## ordered Ge₀.₆₂₅Si₀.₃₇₅ (Cm), (001) biaxial strain, ε = +1%
HSE06@PBE results
computed E_g: 0.65 eV

## gallium nitride, nanosheet
DFT (PBEsol) results
computed E_g: 2.34 eV

## Ba2ZrTiO6 (P4mm)
DFT (PBE) results
computed E_g: 1.87 eV
measured: Ba2ZrTiO6 (alloy, Pm-3m): band gap = 3.3 eV (diffuse reflectance)

## Ag4ClI3 (P3m1)
DFT-LDA results
computed E_g: 0.91 eV

## ordered MgPbTe₀.₅Se₁.₅ (R3m)
DFT (PBE) results
computed E_g: 1.12 eV

## Rb₃GaO₃ (C2/m), lattice fixed to that of K₃GaO₃
HSE06@PBE results
computed E_g: 4.70 eV

## Ge₂SiN₄ (Cc)
HSE06@PBE results
computed E_g: 3.79 eV

## cubic BaTiO3 (Pm-3m)
DFT (PBEsol) results
computed E_g: 1.79 eV
measured: band gap = 3.41 eV (thermal gap from high-temperature equilibrium conductivity (above 600 C), conductivity minimum vs PO2)

## rubidium fluoride (Pm-3m)
HSE06@PBE results
computed E_g: 8.00 eV
measured: RbF (Fm-3m): band gap = 10.4 eV

## TiGeSiO₆ (P2), -1.2% uniaxial deformation along [001]
PBE0 results
computed E_g: 6.77 eV

## ordered Mg₀.₇₅Zn₀.₂₅O (P3m1), (11-20) biaxial strain, ε = -3%
mBJ results
computed E_g: 3.97 eV

## MoCrO₆ (Amm2), (001) biaxial strain, ε = +0.75%
HSE06 hybrid DFT results
computed E_g: 2.79 eV

## AlB5N6 (Amm2)
PBE+D3(BJ) results
computed E_g: 2.27 eV

## cubic BaCl2 (Fm-3m)
HSE06@PBE results
computed E_g: 6.87 eV

## NbNO (I4₁md)
HSE06@PBE results
computed E_g: 2.43 eV
measured: NbNO (P21/c): band gap = 2.1 eV (film)

## ordered Hf₀.₅Zr₀.₅O₂ (P-4m2), +0.8% uniaxial deformation along [001]
HSE06@PBE results
computed E_g: 6.33 eV

## Y₂NAs (P3m1)
PBE0 results
computed E_g: 2.51 eV

## ZrGeSi₂O₈ (P2/m), (100) biaxial strain, ε = -2%
DFT-LDA results
computed E_g: 1.15 eV

## hexagonal-diamond Ge (P63/mmc), -2.25% uniaxial strain along [11-20]
DFT (PBE) results
computed E_g: 0.00 eV

## NbAs (I41md), on the lattice of NbP
r2SCAN meta-GGA results
computed E_g: 0.00 eV
measured: unstrained NbAs (I41md): band gap = 0 eV (a metal, no gap)

## IrNiSi₄ (R-3m), 2.5 GPa
DFT (PBEsol) results
computed E_g: 0.00 eV

## Ga₄Br₇ (R-3m), (0001) plane strained biaxially by +1.5%, remaining dimensions unchanged
HSE06@PBE results
computed E_g: 2.81 eV

## GaAl₂B₃N₆ (P3m1)
LAK results
computed E_g: 0.00 eV

## AlBCSe (P3m1)
rVV10 results
computed E_g: 0.00 eV